DFT results

With PET-OMAD-S (machine-learned potential), we obtain for Mg3Sb2 (Pn-3m, #224) an average volume per atom of 28.7 Å^3/atom. Experimentally, Mg3Sb2 (P-3m1) has a volume of 26.18 Å³/atom (diffraction). With PBEsol, we obtain for Sr2TiN2Br2 (I4/mmm, #139) an average volume per atom of 19.6 Å^3/atom. Calculations on LiHNb2O6 (R3, #146) with r²SCAN yield an average volume per atom of 9.7 Å^3/atom. With PBE, we obtain for SrC2-II (C2/c, #15) (uniaxially strained by -3% along [001]) an average volume per atom of 19.5 Å^3/atom. Measurements on unstrained SrC2 (C2/c) find a volume of 19.25 Å³/atom (diffraction). Calculations on ordered Sn0.25Ge0.75O2 (C2/m, #12) (uniaxially strained by -0.5% along [001]) with rigid-ion Morse (force field) yield an average volume per atom of 10.0 Å^3/atom. Calculations on HfPtSi (Pnma, #62) with PET-OMAD-S (machine-learned potential) yield an average volume per atom of 15.8 Å^3/atom. As measured, it has a volume of 15.91 Å³/atom (diffraction). Calculations on beta-TaNO (P21/c, #14) (uniaxially strained by -1.2% along [001]) with PBE yield an average volume per atom of 10.8 Å^3/atom. Experimentally, unstrained TaNO (P21/c) has a volume of 10.76 Å³/atom (diffraction). Calculations on PdNiGeSi (Pmc21, #26) with MACE-MPA-0 (machine-learned potential) yield an average volume per atom of 14.2 Å^3/atom. Calculations on Hf2ZrSe6 (P-31m, #162) (pressurized to 1.5 GPa) with PET-MAD-S 1.6+D3(BJ) (machine-learned potential) yield an average volume per atom of 24.1 Å^3/atom. With MACE-MPA-0 (machine-learned potential), we obtain for In5GaPAs5 (Cm, #8) an average volume per atom of 28.2 Å^3/atom. With PBEsol, we obtain for ScHfMo2Ga2 (Amm2, #38) an average volume per atom of 17.1 Å^3/atom. With PBEsol, we obtain for CoPd (R-3m, #166) (biaxially strained by +0.75% in the (10-10) plane) an average volume per atom of 12.9 Å^3/atom. Calculations on GaB2N2Sb (Cm, #8) with rVV10 yield an average volume per atom of 19.4 Å^3/atom. With PBEsol, we obtain for rock-salt LaS (Fm-3m, #225) an average volume per atom of 24.5 Å^3/atom. Measurements on it find a volume of 25.08 Å³/atom (diffraction). With PET-OMAD-S (machine-learned potential), we obtain for B2 RuZr an average volume per atom of 16.8 Å^3/atom. Experimentally, it has a volume of 17.16 Å³/atom (diffraction). With BLYP, we obtain for ordered Zr0.5Ti0.5As (P3m1, #156) (ordering with P3m1 symmetry, 32% of pairs unlike) an average volume per atom of 20.1 Å^3/atom. With SevenNet-0 (machine-learned potential), we obtain for BaTi2O5 (C2/m) an average volume per atom of 13.2 Å^3/atom. When it is measured, the volume is 12.68 Å³/atom (diffraction). With rVV10, we obtain for TlGaSSe (P-6m2) an average volume per atom of 27.2 Å^3/atom. Calculations on Na2LiGa3S3Se3 (P31c, #159) with SevenNet-l3i5 (machine-learned potential) yield an average volume per atom of 20.2 Å^3/atom. With SevenNet-0 (machine-learned potential), we obtain for YIn3N4 (Pm-3m, #221) an average volume per atom of 13.6 Å^3/atom. With PET-OMAD-S (machine-learned potential), we obtain for cuprite Cu2O an average volume per atom of 12.6 Å^3/atom. In experiments on it, the volume is 12.96 Å³/atom (diffraction). With WC, we obtain for Mg3Hg3S4Se2 (Cm) an average volume per atom of 20.2 Å^3/atom. Calculations on bcc Fe (Im-3m, #229) with r²SCAN yield an average volume per atom of 11.7 Å^3/atom. Experimentally, Fe (Im-3m) has a volume of 11.73 Å³/atom (diffraction). With revTPSS, we obtain for cubic perovskite CsCaBr3 (Pm-3m, #221) an average volume per atom of 37.7 Å^3/atom.